DFT results

crystal; space group; system; experimental value; theory; remark; calculated smallest valence-to-conduction band gap at the same k-point [eV]
Sn2SSe3; Pm; sheet, 1 layer; -; HSE06@PBE; -; 1.532
ClCsO3 (100) surface; Pmn2_1; 16.4 Å thick layer; -; HSE06@PBE; -; 6.761
CdPb4Te5; I4/m; -; -; hybrid DFT (HSE06); -; 1.509
MgPbO2; P4mm; sheet, 2 layers; -; PBE0@PBE; -; 3.289
beta-N4Si3 (0001) surface; -; 5.9 Å thick layer; bulk N4Si3 (c (cubic), Fd-3m): band gap = 4.8 eV; DFT (PBEsol); -; 2.183
Ge2Si; C2/c; -; -; DFT (r2SCAN); -; 0.881
B2NP (11-20) surface; P3m1; 5.8 Å thick layer; -; DFT (PBEsol); -; 1.034
O2Sn; P-3m1; isolated sheet, 1-layer; bulk O2Sn (P42/mnm): band gap = 3.3 eV (powder, diffuse-reflectance absorption edge); HSE06@PBE; -; 4.701
TiO2-II; Pbcn; -; TiO2 (anatase, I41/amd): smallest direct gap = 3.5 eV; GLLB-SC; -; 4.896
AlLi4O6Ta (010) surface; Amm2; 10.3 Å thick layer; -; PBE0@PBE; -; 6.184
Hg2MgSeTe2 (100) surface; I-4m2; 4.6 Å thick layer; -; hybrid DFT (HSE06); -; 1.970
wurtzite AlAs (10-10) surface; -; 10.4 Å thick layer; bulk AlAs (zincblende, F-43m): smallest direct gap = 3.14 eV (300 K, transmission); HSE03; -; 2.169
CuLiS; P4_2/mmc; -; -; DFT (PBEsol); -; 0.369
orthorhombic BaH2 (100) surface; -; 13.3 Å thick layer; -; DFT (r2SCAN); -; 3.513
wurtzite AsGa (11-20) surface; -; 6.0 Å thick layer; bulk AsGa (F-43m): band gap = 1.43 eV (bulk); DFT (PBEsol); -; 1.295
4H-C (0001) surface; -; 16.5 Å thick hydrogen-passivated film; bulk C (diamond, Fd-3m): smallest direct gap = 7.0 eV (approximate, optical spectrum threshold); HSEsol; -; 3.116
Al2GaP3 (11-20) surface; P3m1; 5.8 Å thick layer; -; HSE06@PBE; -; 1.285
MgS2Se2Zn3 (11-20) surface; P3m1; 6.0 Å thick layer; -; PBEsol+D3; -; 2.695
GaLiO2; P4/mmm; -; GaLiO2 (Pna21): band gap = 5.2 eV; PBE+D3(BJ); -; 0.913
ordered RbCl0.5Br0.5 (110) surface; P4/mmm; 11.6 Å thick layer; -; PBE0@PBE; -; 5.771
GaAlO3; R3c; -; GaAlO3 (alloy, R-3c): band gap = 6.45 eV (film, XPS energy-loss onset); PW91; -; 4.074
CCaN2 (11-20) surface; R-3m; 7.4 Å thick layer; -; LAK; -; 3.434
RbF; Fm-3m; (001) surface, 8.2 Å film; bulk RbF (Fm-3m): band gap = 10.4 eV; HSE06@PBE; -; 6.927
N5Sc4Y; I4/m; -; -; DFT (PBE); doubtful: the gap is so narrow that the bands may be crossed or inverted; 0.647